Calculated properties

crystal; space group; case; functional; remark; result; observed
FeAg; P4/mmm; -; GGA-PBE; -; "D(E) averaged from about 0.4 eV below to about 0.4 eV above EF 0.872 states/eV per atom; spin polarization near the Fermi level -67.24 %; largest atomic spin magnetic moment 2.871 Bohr magnetons"; -
CuAu-ordered GaAlN2; P-4m2; -; GGA-PBEsol; -; "S-wave velocity of the polycrystalline material 4.861 km/s; θD from the mean sound velocity 725.0 K"; -
ZnO; F-43m; +2.4% uniaxial strain along [110], other dimensions held; GGA-PBEsol; -; conduction-band effective mass 0.11 m₀; unstrained ZnO (P63mc): electron mass 0.3 m_e
A15 V3Ir; Pm-3n; -; GGA-PBE; -; D(E) averaged from about 0.2 eV below to about 0.2 eV above EF 0.661 states/eV per atom; -
fluorite-type SrCl2; Fm-3m; at 1.5 GPa; LDA; without LO-TO splitting; highest phonon wavenumber at q = 0 (without LO–TO splitting) 202 1/cm; -
zinc-blende ZnS; F-43m; +2.4% biaxial strain in the (001) plane, other dimensions held; r²SCAN; -; "energy difference ΔE with respect to the unstrained lattice 11.46 meV per atom; average in-plane stress (σxx + σyy)/2 (tensile > 0) 3.690 GPa"; -
cubic perovskite CsHgF3; -; -; WC; doubtful; hole conductivity effective mass (directional harmonic mean) 0.818 m₀; -
vanadium (V); Im-3m, cubic; -; r²SCAN; -; volume 13 Å^3/atom; volume 13.88 Å³/atom (diffraction)